scheelite-type silver(I) perrhenate(001) surface, thickness t = 5.7 Å by SCAN → ionization potential 7.35 eV
monoclinic Al4PAsSb2(010) surface [Cm], thickness t = 8.3 Å by hybrid DFT (HSE06) → calculated lowest direct band-gap energy E_dir 1.887 eV
L1₀-ordered AuAg(101) surface, thickness t = 7.2 Å by DFT (PBE) → workfunction 4.74 eV
FeB-type titanium monoboride(010) surface, thickness t = 9.1 Å by DFT (PBEsol) → surface energy per unit area 3.48 J m⁻²
trigonal Ag2GaAlO4 [P-3m1], substitutional Sn on the Ga site (Sn_Ga), 1 of 4 replaced by DFT (PBEsol) → cell length a 2.962 angstrom, unit cell dimension c 12.48 angstrom, average distance from the impurity site to the 6 nearest atoms 2.065 angstrom, relative change in volume per atom 3.690 %
orthorhombic AuCuSn8 [C222] by DFT (PBE) → cell length a 6.653 angstrom, lattice parameter b 11.72 angstrom, unit cell dimension c 6.532 angstrom, density 7.889 g/cm³, mean nearest-neighbour distance 2.822 angstrom, separation of the closest pair of atoms 2.804 angstrom
rhombohedral BiFeO3 [R3c] by DFT (PBE) → highest spin moment of any atom 3.701 Bohr magnetons; vs measured: ordered moment 3.8 μB (for Fe, approximate)
awaruite (FeNi3), (111)-oriented surface, thickness t = 4.0 Å by DFT (r2SCAN) → workfunction 5.03 eV
trigonal WSiC2 [P3m1], neutral Si antisite on the W site (Si_W) (site 1 of 2), supercell size: 32 atoms, reference: pure elements by SevenNet-l3i5 (machine-learned potential) → formation energy -0.81 eV
trigonal PtSeTe(11-20) surface [P3m1], thickness t = 7.8 Å by DFT (r2SCAN) → workfunction 5.12 eV
BiSbSe2Te, neutral Se vacancy (V_Se) (next to 1 Bi and 2 Sb) in a sheet, 20-atom host supercell by DFT (PBEsol) (remark: doubtful) → ionization potential 4.97 eV
trigonal boron monoarsenide [P3m1], ultrathin sheet, 1-layer by rev-vdW-DF2 → effective mass of electrons 0.16 mₑ
monoclinic ordered Sn0.5Ge0.5Te(010) surface [Cm], thickness t = 4.3 Å by hybrid DFT (HSE06) → calculated lowest direct band-gap energy E_dir 1.042 eV
monoclinic ordered Ge0.5Si2.5N4 [Pm], substitutional B on the Si site (B_Si) (site 1 of 5), 1 of 10 replaced by DFT (PBEsol) → cell length a 7.626 angstrom, lattice parameter b 2.922 angstrom, unit cell dimension c 7.661 angstrom, average distance from the impurity site to the 4 nearest atoms 1.604 angstrom, relative change in volume per atom -2.525 %
orthorhombic OsSnS(100) surface [Pmn2_1], thickness t = 6.1 Å by DFT (PBEsol) → electron affinity χ 4.31 eV
Nb3Ti5Si8 [Cmmm], neutral Nb vacancy (next to 2 Nb, 8 Si and 2 Ti), 32-atom cell, from the pure elements by DFT (PBE) → formation energy 1.75 eV
rhombohedral nickel(II) selenide by SevenNet-0 (machine-learned potential) → V/N 16.0 Å³/atom; vs measured: NiSe (P63/mmc): volume 15.55 Å³/atom (diffraction)
rhombohedral SiC3 [R3m], substitutional N on the C site (N_C) (next to 3 C and 1 Si), biaxially strained by -0.75% in the (0001) plane ({111} in cubic notation), substituted fraction 1/21 by DFT (PBEsol) → cell length a 2.799 angstrom, unit cell dimension c 13.98 angstrom, average distance from the impurity site to the 4 nearest atoms 1.860 angstrom, relative change in volume per atom -0.541 %
monoclinic W2MoS5Se [Cm] by PBE+D3(BJ) (remark: doubtful) → effective mass of electrons 0.58 mₑ
NbCrP [Pnma], (001) surface, 3.7 Å film by DFT (r2SCAN) → calculated bandgap 0.00 eV
β-AlCo by RPBE (remark: doubtful) → electronic density of states near the Fermi level (within about 0.4 eV) 0.464 states/eV per atom
rhombohedral Al6C3N2 [R-3m], substitutional Si on the N site (Si_N), 1 of 6 replaced by WC (remark: doubtful: the moment doesn't fit the electron count, so bands are partly filled on this k-mesh) → total magnetic moment per cell 0.750 Bohr magnetons, highest spin moment of any atom 0.162 Bohr magnetons
rhombohedral ordered In0.5Ga0.5S [R3m], neutral O interstitial (O_i), supercell size: 28 atoms, reference: pure elements by DFT-LDA (remark: doubtful: it includes the strain energy of another functional's geometry) → formation energy -0.96 eV
hexagonal ordered FeSe0.5Te0.5 [P-6m2] by DFT-LDA (remark: doubtful: it includes the strain energy of another functional's geometry) → formation energy from the elements 0.05 eV atom⁻¹
trigonal Hf2ZrSe6 [P-31m] by DFT-LDA (remark: doubtful: the gap is so narrow that the bands may be crossed or inverted) → calculated lowest direct band-gap energy E_dir 1.115 eV
fluorite-type iron disilicide(111) surface, thickness t = 6.2 Å by RPBE (remark: doubtful) → net magnetic moment μ 0.00 μB per atom
rutile nickel difluoride by DFT (PBE) → cell length a 4.714 angstrom, unit cell dimension c 3.094 angstrom; vs measured: a = 4.651, c = 3.084 Å (tetragonal)
cubic aluminum trifluoride, neutral F vacancy (V_F), in the aluminum-rich limit, using a cell of 32 atoms by DFT-LDA → formation energy 2.32 eV
NiTeSe [P3m1] by MACE-MPA-0 (machine-learned potential) → formation energy from the elements -0.26 eV atom⁻¹
Mo2Ta2CN3 [P3m1], neutral Mo-on-Ta antisite (next to 6 N), 32-atom cell by DFT (PBEsol) → electronic density of states near the Fermi level (within about 0.4 eV) 0.318 states/eV per atom
GaAlNAs [P3m1], (11-20) surface, 3.6 Å film by DFT (PBE) → electron affinity χ 3.07 eV
cubic ordered Ga0.25Al0.75N [P-43m], substitutional Pb on the Al site (Pb_Al), 1 of 12 replaced by DFT (PBEsol) → calculated maximum bandgap in the neighbourhood of the Fermi energy 1.898 eV, calculated energy gap between occupied and unoccupied states 0.000 eV; vs measured: Ga0.25Al0.75N (alloy, wurtzite, P63mc): band gap 5.25 eV (film, 300 K, deep-UV photoluminescence)